According to r²SCAN, Au(001) (film thickness 22.4 Å) has a DOS near E_F (about ±0.2 eV) of 0.255 states/eV per atom.
At the LDA level, Li₂GeWO₆(112̄0) in R3̄, rhombohedral (film thickness 10.1 Å) shows an E_vac − E_CBM of 4.82 eV.
According to r²SCAN, ZnBaF₄(010) in Cmc2₁, orthorhombic (film thickness 7.3 Å) has an E_surf of 0.33 J m-2.
At the PBE level, Nb₂LaKO₆ in P4/mmm, tetragonal shows a V/N of 13.3 Å³/atom.
According to PBE, Ga₂Au(111) in Fm3̄m, cubic (film thickness 3.5 Å) (remark: doubtful: it includes the strain energy of another functional's geometry) has an E_surf of 0.66 J m-2.
At the PBE level, cubic ZrOS shows a formation energy per atom of -2.52 eV atom⁻¹.
At the r²SCAN level, a neutral Sn vacancy in Cu2FeSnSe4 in I-42m (32-atom cell, from the pure elements) shows a defect formation enthalpy ΔH_f of 2.12 eV.
At the LDA level, Cl substituting for O (site 5 of 5) in Y2GeSiO7 in Cm (1 in 21) shows a total magnetic moment per cell of 1 Bohr magnetons and a largest single-site spin moment (m_max) of 0.509 Bohr magnetons.
According to LDA, a neutral Au vacancy in L12 Au3Ag in Pm-3m (32-atom cell) (remark: doubtful) has a DOS near E_F (about ±0.4 eV) of 0.267 states/eV per atom.
At the rev-vdW-DF2 level, ZrSnS4 in Imma shows a formation energy per atom of -1.05 eV atom⁻¹.
According to HSE06, half-Heusler PtYSb(110) (film thickness 11.5 Å) (remark: doubtful: the step to a band edge, which was taken from another method's bands, may not hold here) has a work function of 3.71 eV.
According to PBE, GaW₄S₈(001) in F4̄3m, cubic (film thickness 9.8 Å) has a work function of 4.62 eV.
At the LDA level, the (010) surface of InGa2Al2As5 in Cm (4.1 Å film) shows a theoretical band gap of 1.65 eV.
At the PET-OMat-S (machine-learned potential) level, a Bi_Se center in PbSe in Cmcm, orthorhombic (1 of 12 replaced) (remark: doubtful: it includes the strain energy of another functional's geometry) shows a substitution energy of 1.92 eV.
According to PBEsol, Cd₃SSe₂(100) in I4̄m2, tetragonal (film thickness 4.3 Å) has an E_vac − E_VBM of 5.78 eV.
According to r²SCAN, Cu₂AgNi in I4̄m2, tetragonal has a V/N of 12.6 Å³/atom.
At the PET-OMat-S (machine-learned potential) level, C16 NiZr₂ shows a V/N of 18.5 Å³/atom. Measurements on it find a volume of 18.47 Å³/atom (diffraction).
At the optB88-vdW level, BN in Fmm2, orthorhombic shows a V/N of 9.1 Å³/atom. Experimentally, BN (F-43m) has a volume of 5.91 Å³/atom (diffraction).
According to PBEsol, alpha-InCuSe₂(110) (film thickness 4.1 Å) has an E_vac − E_CBM of 4.02 eV. In experiments on InCuSe2 (chalcopyrite, I-42d), the electron affinity is 4.58 eV (300 K).
According to r²SCAN, Pb substituting for In in InGaAlSb3 in P3m1 (under +1% of biaxial strain in the (0001) plane (on the ordered crystal's own axes), 1 in 4) (remark: doubtful: it includes the strain energy of another functional's geometry) has a substitution energy of 1.00 eV.
According to MACE-MPA-0 (machine-learned potential), GaAl4P5 in R3m has a V/N of 20.7 Å³/atom.
According to PBE, a neutral V_Si center in TiSiO₄ in Cmmm, orthorhombic (24-atom supercell, referenced to the pure elements) (remark: doubtful: it includes the strain energy of another functional's geometry) has a defect formation enthalpy ΔH_f of 12.33 eV.
According to r²SCAN+D3(BJ), a neutral V_W center (site 2 of 2) in MoW₂NbS₈ in Pmm2, orthorhombic (24-atom supercell, referenced to the pure elements) has a defect formation enthalpy ΔH_f of 6.88 eV.
According to SevenNet-l3i5 (machine-learned potential), NiCo in R3̄m, rhombohedral has a formation energy per atom of -0.03 eV atom⁻¹.
According to LDA, PbCu₇AgN₃ in Cm, monoclinic (well-separated dopants) (remark: doubtful: it includes the strain energy of another functional's geometry) has a defect–defect interaction energy (negative if attractive) of -0.740 eV.
At the optB86b-vdW level, a 2D slab of BiSbSeTe₂ in R3m, rhombohedral (2-layer slab) shows a theoretical minimum direct band gap of 0.486 eV.
According to MACE-MPA-0 (machine-learned potential), TiCoSi in Pnma has a V/N of 13.1 Å³/atom.
At the WC level, InN(110) in F4̄3m, cubic (film thickness 3.6 Å) (remark: doubtful: it includes the strain energy of another functional's geometry) shows an E_surf of 1.14 J m-2.
At the PBE level, LuYLa₂O₆ in P3m1, trigonal shows an elastic stiffness coefficient c33 of 140.7 GPa, an elastic stiffness coefficient c44 of 61.22 GPa, a Poisson's ratio (Voigt–Reuss–Hill average) of 0.402, a polycrystalline P-wave velocity of 4.691 km s⁻¹, an isotropic aggregate V_S of 1.900 km s⁻¹ and a Debye temperature derived from elastic moduli of 259.3 K.
According to PBEsol, NiSi(010) in Pmmn, orthorhombic (film thickness 11.4 Å) has a mean nearest-neighbor separation of 2.310 angstrom, a film thickness (nucleus to nucleus) of 9.788 angstrom and a minimum distance between any two atoms of 2.258 angstrom.
According to PBE, WGeSi(110) in I4mm, tetragonal (film thickness 7.0 Å) has a DOS near E_F (about ±0.2 eV) of 0.620 states/eV per atom.
According to PBEsol, a 2D slab of FeSe in P4/nmm, tetragonal (2-layer slab) (remark: doubtful) has a DOS near E_F (about ±0.2 eV) of 0.738 states/eV per atom.